| Compound | Space group | System | experimental value | Theory | Remark | Result |
|---|---|---|---|---|---|---|
| rhombohedral LuLaN₂ | #166 | - | - | SevenNet-l3i5 (machine-learned potential) | - | lowest optical phonon at the zone centre (negative if imaginary) 79.42 cm⁻¹ |
| tetragonal AgAlSiS₄ | #82 | ε_biax = +1% in the (001) plane | - | HSE06 hybrid DFT | - | calculated smallest direct gap 4.287 eV |
| In4GaAl3Sb8 | P-4m2 | - | - | GGA-PBEsol | - | formation energy -0.09 eV/atom |
| MgZnSe2 | Pmma | - | - | MS2 | - | electron effective mass 0.15 m_e |
| orthorhombic indium titanate | #63 | - | - | GGA-PBEsol | - | volume 13.3 Å³/atom |
| cubic Mg₃Ga | #221 | - | - | WC | - | lowest optical phonon at the zone centre (negative if imaginary) 139.0 cm⁻¹ |
| rhombohedral ordered Hg₀.₂₅Zn₀.₇₅Se₀.₂₅Te₀.₇₅ | #160 | P = 3 GPa | - | vdW-DF2 | - | lowest optical phonon at the zone centre (negative if imaginary) 12.60 cm⁻¹ |
| rhombohedral K₂RbYI₆ | #146 | - | - | GGA-PBEsol | without LO-TO splitting | highest zone-center phonon 159 cm-1 |
| tetragonal ordered Zn₀.₂Hg₀.₈Se₀.₄Te₀.₆ | #119 | - | - | r²SCAN+rVV10+SOC | - | volume 30.8 Å³/atom |
| L21 TiCo₂Ga | - | - | saturation moment per atom = 0.1875 μB | HSE06 hybrid DFT | doubtful | magnetic moment 0.28 μB/atom |
| monoclinic Cu₂ZrSTe₂ | #12 | - | - | r2SCAN meta-GGA | - | electron effective mass 0.93 m_e |
| rhombohedral BaNiCl₆ | #166 | - | - | HSE06 hybrid DFT | - | volume 25.9 Å³/atom |
| triclinic CuAgAl₂C₂O₂Cl₈ | #1 | under uniaxial strain of -0.75% in the [010] direction | - | r²SCAN+D3(BJ) | - | longest distance from O to its first shell of neighbours 1.131 Å; mean transverse strain 0.209 % |
| Y4AsP2Se | P2/m | +1.5% biaxial strain in the (001) plane, other dimensions held | - | GGA-PBEsol | - | calculated band gap 0.00 eV |
| cubic Fe₂CoPb | #216 | - | - | HSE06 hybrid DFT | - | formation energy 0.26 eV/atom |
| rhombohedral K₂InBiBr₆ | #146 | - | - | GGA-PBEsol | - | static dielectric constant 15.2 |